DFT results

r2SCAN+rVV10 gives tetragonal Ba3CaTi4O12 (space group #107) an atomic volume of 12.6 Å^3/atom.
HSE gives Sr3CaGa8(SeO3)16 (space group P1) an atomic volume of 13.8 Å^3/atom.
r²SCAN predicts that monoclinic Y8As3S4 (space group #12) has an atomic volume of 23.8 Å^3/atom.
r²SCAN predicts that tetragonal HfZr2N4 (space group #122) has an atomic volume of 11.0 Å^3/atom.
r²SCAN gives cubic Ni2NbSn (space group #225) an atomic volume of 14.5 Å^3/atom. In the lab, Ni2NbSn (Fm-3m) shows a volume of 14.58 Å³/atom (diffraction).
r2SCAN+rVV10 predicts that TiNb3O6 (space group R-3) has an atomic volume of 13.0 Å^3/atom.
r2SCAN+rVV10 predicts that tetragonal SrPdBi2 (space group #129) has an atomic volume of 28.2 Å^3/atom.
r2SCAN+rVV10 predicts that ZnSnF6 (space group R-3) has an atomic volume of 12.7 Å^3/atom. In experiments on it, the volume is 13.55 Å³/atom (diffraction).
r2SCAN+rVV10 gives trigonal Cs2KSb2Cl9 (space group #164) an atomic volume of 31.5 Å^3/atom.
r2SCAN+U gives Cu5FeO8 (space group P-1) an atomic volume of 10.8 Å^3/atom.
r2SCAN+rVV10 predicts that TlAgTiTe3 (space group P21/m) has an atomic volume of 27.9 Å^3/atom.
r²SCAN predicts that monoclinic LaAuO3 (space group #12) has an atomic volume of 15.3 Å^3/atom. As measured, LaAuO3 (Pbcm) has a volume of 15.02 Å³/atom (diffraction).
r2SCAN+rVV10 predicts that tetragonal Sr5Cu2O8 (space group #139) has an atomic volume of 14.0 Å^3/atom.
r²SCAN gives ZnIn2GeP4 (space group I-42m) an atomic volume of 22.7 Å^3/atom.
r2SCAN+rVV10 gives rhombohedral Ag2MoBr6 (space group #148) an atomic volume of 26.9 Å^3/atom.
r²SCAN gives hexagonal Lu3Th (space group #194) an atomic volume of 30.3 Å^3/atom.
r²SCAN predicts that tetragonal CoOs2B2 (space group #127) has an atomic volume of 9.7 Å^3/atom.
r²SCAN predicts that orthorhombic Ca2Pt4Zn3 (space group #64) has an atomic volume of 17.6 Å^3/atom.
r²SCAN gives rhombohedral Li4LaP2 (space group #166) an atomic volume of 17.1 Å^3/atom.
r2SCAN+rVV10 gives orthorhombic Cd2OS (space group #33) an atomic volume of 20.0 Å^3/atom.
r²SCAN gives rhombohedral BaSn2P2 (space group #166) an atomic volume of 27.9 Å^3/atom.
r²SCAN predicts that rhombohedral RbPrO2 (space group #166) has an atomic volume of 19.3 Å^3/atom.
r2SCAN+rVV10 gives tetragonal Sr4PdCd3 (space group #123) an atomic volume of 30.1 Å^3/atom.
r²SCAN gives NiGa7Si8O28 (space group P1) an atomic volume of 11.0 Å^3/atom.